First-principles data

La4SiAsTe2 [P2/m]; r2SCAN+rVV10; elastic stiffness constant C44 50.8 GPa; elastic stiffness constant C55 50.9 GPa; elastic stiffness constant C66 37.8 GPa; elastic stiffness constant C15 -20.7 GPa; elastic stiffness constant C25 20.4 GPa; elastic stiffness constant C35 -0.2 GPa
Mg3(PO4)2·8H2O [C2/c]; r2SCAN+rVV10; elastic stiffness constant C44 13.5 GPa; elastic stiffness constant C55 41.6 GPa; elastic stiffness constant C66 13.6 GPa; elastic stiffness constant C15 -1.7 GPa; elastic stiffness constant C25 0.4 GPa; elastic stiffness constant C35 -18.6 GPa
RhPS [Pca21, orthorhombic]; r2SCAN; elastic stiffness constant C11 382 GPa; elastic stiffness constant C12 66.7 GPa; elastic stiffness constant C13 69.0 GPa; elastic stiffness constant C22 362 GPa; elastic stiffness constant C23 65.1 GPa; elastic stiffness constant C33 389 GPa
Ca2NiRhO6 [C2/m]; r2SCAN+U; elastic stiffness constant C46 -10.0 GPa
P2Se7 [P-1, triclinic]; r2SCAN+rVV10; elastic stiffness constant C24 4.6 GPa; elastic stiffness constant C25 -0.2 GPa; elastic stiffness constant C26 -2.8 GPa; elastic stiffness constant C34 -2.7 GPa; elastic stiffness constant C35 -7.1 GPa; elastic stiffness constant C36 1.2 GPa
CaMg5S6 [C2/m]; r2SCAN; elastic stiffness constant C11 146 GPa; elastic stiffness constant C12 41.0 GPa; elastic stiffness constant C13 40.1 GPa; elastic stiffness constant C22 144 GPa; elastic stiffness constant C23 39.5 GPa; elastic stiffness constant C33 147 GPa
intermetallic MnIr2Zn [Fm-3m, cubic]; r2SCAN; elastic stiffness constant C11 313 GPa; elastic stiffness constant C12 192 GPa; elastic stiffness constant C44 157 GPa
potassium lead oxide (KPbO2) [P-1, triclinic]; r2SCAN; elastic stiffness constant C45 0.0 GPa; elastic stiffness constant C46 -2.6 GPa; elastic stiffness constant C56 1.6 GPa
yttrium ruthenium iridium phosphide (YRuIrP2) [I-4m2, tetragonal]; r2SCAN; elastic stiffness constant C11 339 GPa; elastic stiffness constant C12 148 GPa; elastic stiffness constant C13 114 GPa; elastic stiffness constant C33 300 GPa; elastic stiffness constant C44 88.9 GPa; elastic stiffness constant C66 154 GPa
nickel manganese platinum oxide (Ni2MnPtO8) [P2/m, monoclinic]; r2SCAN+U; elastic stiffness constant C46 -14.1 GPa
lanthanum manganese iron oxide (La2MnFeO6) [P-1, triclinic]; r2SCAN+U; elastic stiffness constant C45 -11.7 GPa; elastic stiffness constant C46 1.5 GPa; elastic stiffness constant C56 1.6 GPa
C10H12MnN2O6 [C2/c, monoclinic]; r2SCAN+rVV10; elastic stiffness constant C46 0.6 GPa
NaCN phase III; r2SCAN; elastic stiffness constant C44 5.7 GPa; elastic stiffness constant C55 16.3 GPa; elastic stiffness constant C66 10.6 GPa
intermetallic YAgIn6 [Cmmm, orthorhombic]; r2SCAN (remark: elastically unstable); elastic stiffness constant C11 66.0 GPa; elastic stiffness constant C12 41.1 GPa; elastic stiffness constant C13 54.3 GPa; elastic stiffness constant C22 65.2 GPa; elastic stiffness constant C23 36.6 GPa; elastic stiffness constant C33 84.7 GPa
intermetallic NiZn13 [C2/m, monoclinic]; r2SCAN; elastic stiffness constant C11 167 GPa; elastic stiffness constant C12 82.5 GPa; elastic stiffness constant C13 67.6 GPa; elastic stiffness constant C22 146 GPa; elastic stiffness constant C23 77.6 GPa; elastic stiffness constant C33 154 GPa
titanium vanadium telluride (Ti2VTe6) [C2/m, monoclinic]; r2SCAN+rVV10; elastic stiffness constant C44 22.6 GPa; elastic stiffness constant C55 14.8 GPa; elastic stiffness constant C66 23.7 GPa; elastic stiffness constant C15 4.6 GPa; elastic stiffness constant C25 4.1 GPa; elastic stiffness constant C35 9.5 GPa
t-Se; r2SCAN+rVV10; elastic stiffness constant C11 22.8 GPa; elastic stiffness constant C12 7.9 GPa; elastic stiffness constant C13 21.2 GPa; elastic stiffness constant C33 90.3 GPa; elastic stiffness constant C44 23.0 GPa; elastic stiffness constant C14 8.8 GPa [experimental value: C11 18.7 GPa (hexagonal, single crystal, 300 K), C12 6.6 GPa (at room temperature, on a single crystal), C13 26.2 GPa (hexagonal, single crystal, 300 K), C33 74.1 GPa (hexagonal, single crystal, 300 K), C44 18.3 GPa (at room temperature, on a single crystal)]
intermetallic Sr3Zn9Al2 [Immm, orthorhombic]; r2SCAN; elastic stiffness constant C11 118 GPa; elastic stiffness constant C12 48.1 GPa; elastic stiffness constant C13 25.6 GPa; elastic stiffness constant C22 38.3 GPa; elastic stiffness constant C23 46.5 GPa; elastic stiffness constant C33 90.8 GPa
intermetallic NbFeCo [Imma, orthorhombic]; r2SCAN; elastic stiffness constant C11 250 GPa; elastic stiffness constant C12 103 GPa; elastic stiffness constant C13 139 GPa; elastic stiffness constant C22 323 GPa; elastic stiffness constant C23 145 GPa; elastic stiffness constant C33 308 GPa
FeNi3Pt [P-1]; r2SCAN; elastic stiffness constant C44 88.9 GPa; elastic stiffness constant C55 91.5 GPa; elastic stiffness constant C66 76.7 GPa; elastic stiffness constant C14 6.6 GPa; elastic stiffness constant C15 -0.2 GPa; elastic stiffness constant C16 30.8 GPa
shirokshinite (KNaMg2Si4O10F2); r2SCAN; elastic stiffness constant C11 251 GPa; elastic stiffness constant C12 92.7 GPa; elastic stiffness constant C13 15.9 GPa; elastic stiffness constant C22 257 GPa; elastic stiffness constant C23 19.5 GPa; elastic stiffness constant C33 68.8 GPa
intermetallic Pd4CuZn5 [P4/mmm, tetragonal]; r2SCAN; elastic stiffness constant C11 212 GPa; elastic stiffness constant C12 114 GPa; elastic stiffness constant C13 144 GPa; elastic stiffness constant C33 169 GPa; elastic stiffness constant C44 89.0 GPa; elastic stiffness constant C66 68.1 GPa
calcium yttrium chromium oxide (CaYCr2O8) [F222, orthorhombic]; r2SCAN+U; elastic stiffness constant C44 77.2 GPa; elastic stiffness constant C55 42.9 GPa; elastic stiffness constant C66 44.2 GPa
scandium hafnium telluride (Sc2HfTe4) [C2/m, monoclinic]; r2SCAN+rVV10; elastic stiffness constant C44 28.3 GPa; elastic stiffness constant C55 24.1 GPa; elastic stiffness constant C66 50.4 GPa; elastic stiffness constant C15 -3.6 GPa; elastic stiffness constant C25 3.3 GPa; elastic stiffness constant C35 8.6 GPa
alpha-PbO2-type ZnF2; r2SCAN; elastic stiffness constant C44 33.2 GPa; elastic stiffness constant C55 42.4 GPa; elastic stiffness constant C66 49.4 GPa
rubidium strontium chloride (RbSrCl3) [Pm-3m, cubic]; r2SCAN+rVV10; elastic stiffness constant C11 61.0 GPa; elastic stiffness constant C12 5.9 GPa; elastic stiffness constant C44 5.4 GPa
intermetallic Y2RhZn [P21/m, monoclinic]; r2SCAN; elastic stiffness constant C44 22.4 GPa; elastic stiffness constant C55 19.0 GPa; elastic stiffness constant C66 30.5 GPa; elastic stiffness constant C15 3.5 GPa; elastic stiffness constant C25 -0.3 GPa; elastic stiffness constant C35 3.6 GPa
manganese palladium oxide (Mn3PdO8) [R-3m, rhombohedral]; r2SCAN+U+rVV10; elastic stiffness constant C11 350 GPa; elastic stiffness constant C12 74.2 GPa; elastic stiffness constant C13 26.3 GPa; elastic stiffness constant C33 50.2 GPa; elastic stiffness constant C44 14.9 GPa; elastic stiffness constant C14 3.6 GPa
calcium magnesium antimonide (Ca3Mg2Sb4) [C2/m, monoclinic]; r2SCAN+rVV10; elastic stiffness constant C46 7.5 GPa
zirconium aluminum silicide (Zr4Al11Si) [Pmmm, orthorhombic]; r2SCAN; elastic stiffness constant C11 219 GPa; elastic stiffness constant C12 70.0 GPa; elastic stiffness constant C13 55.6 GPa; elastic stiffness constant C22 216 GPa; elastic stiffness constant C23 50.4 GPa; elastic stiffness constant C33 218 GPa
alpha-CaSiO3 [C2/c, monoclinic]; r2SCAN; elastic stiffness constant C11 137 GPa; elastic stiffness constant C12 44.7 GPa; elastic stiffness constant C13 71.1 GPa; elastic stiffness constant C22 135 GPa; elastic stiffness constant C23 72.6 GPa; elastic stiffness constant C33 170 GPa
copper zinc fluoride (CuZn2F8) [C2/m, monoclinic]; r2SCAN; elastic stiffness constant C11 141 GPa; elastic stiffness constant C12 38.5 GPa; elastic stiffness constant C13 55.8 GPa; elastic stiffness constant C22 202 GPa; elastic stiffness constant C23 54.3 GPa; elastic stiffness constant C33 98.9 GPa